Q: What does HSE12 give for Y₂ZnIn (Amm2)?
A: The D(E) averaged from about 0.2 eV below to about 0.2 eV above E_F is 0.510 states/eV per atom and the average Fermi velocity is 4.397 10⁵ m/s.

Q: What does PBEsol give for Ta₅Cr₂ (R3̄m) (fixed Ta₅Mo₂ cell)?
A: The D(E) averaged from about 0.2 eV below to about 0.2 eV above E_F is 1.172 states/eV per atom.

Task: estimate the r2SCAN result for ZnPbTi₄N₂ (P6̄m2) (+1.6% isotropic strain within the (0001) plane).
Answer: D(E) averaged from about 0.2 eV below to about 0.2 eV above E_F 0.576 states/eV per atom, strain energy E_s 5.277 meV atom⁻¹ and mean in-plane stress σ_∥ (positive = tensile) 3.965 GPa

Task: estimate the PBEsol result for Pd2Cu2Sn (C2/m) (+3% biaxial strain in the (001) plane, other dimensions held).
Answer: D(E) averaged from about 0.2 eV below to about 0.2 eV above E_F 0.409 states/eV per atom, strain energy E_s 25.49 meV atom⁻¹ and mean in-plane stress σ_∥ (positive = tensile) 8.825 GPa

Task: estimate the vdW-DF-cx result for Zr6CuBi2 (P-62m).
Answer: D(E) averaged from about 0.2 eV below to about 0.2 eV above E_F 0.828 states/eV per atom

Task: estimate the r2SCAN result for Ti4Si2CN (P-3m1).
Answer: D(E) averaged from about 0.2 eV below to about 0.2 eV above E_F 0.374 states/eV per atom, G_VRH 127.1 GPa, Hill Young's modulus E_H 309.4 GPa, c11 313.6 GPa, c12 93.52 GPa and c13 119.2 GPa

Task: estimate the MS-PBEl result for Cu3Ag (Pmmn).
Answer: D(E) averaged from about 0.2 eV below to about 0.2 eV above E_F 0.331 states/eV per atom

Task: estimate the LDA (VWN) result for NpSe (Fm3̄m).
Answer: D(E) averaged from about 0.2 eV below to about 0.2 eV above E_F 3.841 states/eV per atom, average Fermi velocity 0.922 10⁵ m/s, near-E_F spin polarization 83.84 % and largest local spin magnetic moment μ_spin 3.630 μ_B
When it is measured, the ordered moment is 1.3 μB (for Np).